Calculated properties

KLiS (P4/nmm) was studied in r2SCAN+rVV10, where its theoretical density equals 2.04 g/cm³, its energy relative to competing phases equals -51 meV atom⁻¹ and its E_coh equals 3.32 eV atom⁻¹.
O5Ru2 (Pbam, no. 55) was studied in r2SCAN, where its formation enthalpy equals -0.95 eV atom⁻¹.
Within r2SCAN+DMFT at 600 K with a fixed double counting, paramagnetic, CoRh5Zr2 (P4/mmm, no. 123) (double counting: fixed, bands: r2scan, kelvin: 600) is found to have a DMFT spectral gap in the paramagnetic state of 0.0 eV, a mass enhancement m*/m from DFT+DMFT of 1.33, a maximum persistent local moment μ_loc (one Cartesian component, paramagnetic DMFT) of 0.57 μ_B and a largest single-axis instantaneous local moment from dynamical mean-field theory of 1.56 μ_B.
As3Co2Nb (Pmn2_1, no. 31) was studied in r2SCAN+rVV10, where its theoretical density equals 8.25 g/cm³, its energy relative to competing phases equals 20 meV atom⁻¹, its E_coh equals 4.73 eV atom⁻¹ and its electronic density of states at the Fermi level N(E_F) equals 0.33 per eV per atom.
C2Mo3Tc (Pc, no. 7) was studied in r2SCAN, where its average volume per atom equals 12.2 Å³/atom.
Within r2SCAN, Ir2Sc (Cmmm, no. 65) is found to have an average volume per atom of 15.6 Å³/atom. As measured, Ir2Sc (Fd-3m) has a volume of 16.53 Å³/atom (diffraction).
Within r2SCAN+U, Fe2HKO12Ti4 (C2/m, no. 12) is found to have a bulk modulus of 102 GPa.
O5Sr2Y2 (Pnnm, no. 58) was studied in r2SCAN, where its average volume per atom equals 15.2 Å³/atom.
CuSi3 (Cmcm, no. 63) was studied in r2SCAN, where its formation enthalpy equals 0.27 eV atom⁻¹.
AcInTe2 (I4_1/amd, no. 141) was studied in rev-vdW-DF2, where its theoretical density equals 6.49 g/cm³ and its energy relative to competing phases equals 80 meV atom⁻¹.
Within r2SCAN, a (013)-oriented surface of ordered FrNdMg0.5Cd0.5Po3 (Amm2, no. 38) is found to have a surface energy of 0.26 J m-2.
Within r2SCAN, GeSi5W3 (P-4m2, no. 115) is found to have a net magnetic moment μ of 0.00 μ_B/atom.
AgFeO6Se2 (R-3, no. 148) was studied in r2SCAN+U+rVV10, where its formation enthalpy equals -0.94 eV atom⁻¹.
Within r2SCAN, Y2Mn3Se3Br6 (R3c) is found to have a theoretical density of 3.85 g/cm³, an energy relative to competing phases of 139 meV atom⁻¹ and an E_coh of 3.89 eV atom⁻¹.
Within r2SCAN, wurtzite Ge0.5Si0.5 (P6_3mc, no. 186) is found to have a theoretical density of 3.93 g/cm³ and an E_coh of 4.25 eV atom⁻¹.
F8H2Mo (P2_1, no. 4) was studied in r2SCAN+rVV10, where its G-modulus equals 10 GPa and its Young's modulus of elasticity equals 25 GPa.
GaO5ScSi (P2_1/c, no. 14) was studied in r2SCAN, where its net magnetic moment μ equals 0.00 μ_B/atom.
Ga2O6SrTi (C2/c, no. 15) (ISPIN = 1) was studied in r2SCAN, where its average volume per atom equals 12.6 Å³/atom.
Fe10S21Zn6 (Cm, no. 8) was studied in r2SCAN, where its theoretical density equals 3.69 g/cm³, its energy relative to competing phases equals 130 meV atom⁻¹, its E_coh equals 3.73 eV atom⁻¹ and its electronic density of states at the Fermi level N(E_F) equals 0.27 per eV per atom.
Within r2SCAN+rVV10, Cu2O5Sn2 (P4/mmm, no. 123) is found to have a formation enthalpy of -1.15 eV atom⁻¹.
Within r2SCAN+rVV10, Mg2O4S2 (P2_1/c, no. 14) is found to have a formation enthalpy of -2.01 eV atom⁻¹.
Within r2SCAN, N4NiWZr (P4_122, no. 91) is found to have a net magnetic moment μ of 0.00 μ_B/atom.
Fe3O4 (R-3, no. 148) was studied in r2SCAN+U, where its theoretical density equals 3.95 g/cm³ and its energy relative to competing phases equals 78 meV atom⁻¹. In the lab, Fe3O4 (Fd-3m) shows a density of 5.2 g/cm³ (293 K).
Cs2HSb (I4mm, no. 107) was studied in HSE06, where its computed E_g (direct) equals 2.02 eV.